First-principles data

When Ni2FeS4 (Fd-3m) is calculated with r2SCAN, the mean atomic volume is 16.0 Å3/atom. Experiment gives Ni2FeS4 (Fd-3m) a volume of 15.14 Å³/atom (diffraction).

When Fe5O3Cl9 (Amm2) is calculated with r2SCAN+U+rVV10, the mean atomic volume is 19.9 Å3/atom.